Calculated properties

Within MACE-MPA-0 (machine-learned potential), BaIrNiAu (R3m) is found to have a softest optical mode frequency at q = 0 (negative if unstable) of 43.93 cm^-1. Within PBEsol, MgYScPt<sub>2</sub> (I-4m2) (+1% (001) biaxial strain) is found to have a softest optical mode frequency at q = 0 (negative if unstable) of 63.01 cm^-1. Within PET-OMAD-S (machine-learned potential), Al$_2$GaInSb$_4$ (#38) is found to have a bulk modulus B<sub>0</sub> of 49 GPa. Cd<sub>2</sub>PdPtH<sub>8</sub> (C2/m) was studied in PBEsol, where its average DOS within approximately ±0.4 eV of the Fermi level equals 0.061 states/eV per atom. As measured, NiZr2 (I4/mcm) has a band gap of 0 eV (a metal, no gap). C16 NiZr2 (I4/mcm) was studied in HSE06, where its computed band gap E<sub>g</sub> equals 0.00 eV. Within r²SCAN, In<sub>5</sub>GaP<sub>5</sub>As (P3m1) (+1% (11-20) biaxial strain) is found to have a strain perpendicular to the (11-20) plane of -0.646 %. ordered Sn<sub>0.4</sub>Si<sub>0.6</sub> (R-3m) was studied in r2SCAN+rVV10, where its heat of formation equals 0.14 eV/atom. Within PBEsol, Be3ZnS2Se2 (R3m) is found to have a softest optical mode frequency at q = 0 (negative if unstable) of 58.88 cm^-1, a mean high-frequency relative permittivity of 6.026, a zero-frequency electronic refractive index (directional average) of 2.455 and an extraordinary minus ordinary refractive index of 0.018. Hf<sub>3</sub>NbN<sub>3</sub> (R3m) was studied in r²SCAN, where its heat of formation equals -1.42 eV/atom. Within r²SCAN, Zr2PtPdAl2 (P-6m2) is found to have a basal-plane ρλ of 22.78 10⁻¹⁶ Ω m², a bulk resistivity × MFP, c direction of 5.157 10⁻¹⁶ Ω m², a VRH Poisson's ratio of 0.346, a polycrystalline longitudinal sound velocity of 4.893 km s⁻¹, a shear sound speed (polycrystalline) of 2.373 km s⁻¹ and a θ<sub>D</sub> from elastic constants of 307.4 K. La2InAl (P4/mmm) was studied in r²SCAN, where its ρ<sub>calc</sub> equals 5.936 g/cm3, its ⟨d<sub>NN</sub>⟩ equals 3.344 Å, its lattice parameter a equals 3.870 Å, its c-axis length equals 7.839 Å and its average nearest-neighbor distance at the 8-coordinate Al site equals 3.323 Å. Within PBEsol, BaMg<sub>6</sub>Al<sub>2</sub> (P4/mmm) (remark: without LO-TO splitting) is found to have a top zone-centre optical mode of 291 cm^-1. ZrMo<sub>2</sub>SiC<sub>4</sub> (P3m1) was studied in PET-OMat-S (machine-learned potential), where its bulk modulus B<sub>0</sub> equals 186 GPa. AuAsSe<sub>4</sub> (P-1) was studied in HSE06+D3(BJ), where its G<sub>VRH</sub> equals 10.42 GPa, its E<sub>VRH</sub> equals 26.68 GPa, its highest Gamma-point phonon wavenumber of the calculated cell equals 333.1 cm^-1 and its VRH Poisson's ratio equals 0.280. TiWSe<sub>2</sub>Te<sub>2</sub> (P-6m2) (cell parameters taken from NbWSe<sub>2</sub>Te<sub>2</sub>) was studied in r²SCAN, where its average DOS within approximately ±0.2 eV of the Fermi level equals 0.308 states/eV per atom. Within PET-MAD-S 1.6 (machine-learned potential), CsSnH (Ama2) (sheared by +0.75% between the [010] and [100] axes) is found to have a strain energy of 0.057 meV atom⁻¹ and a shear stress of 0.030 GPa.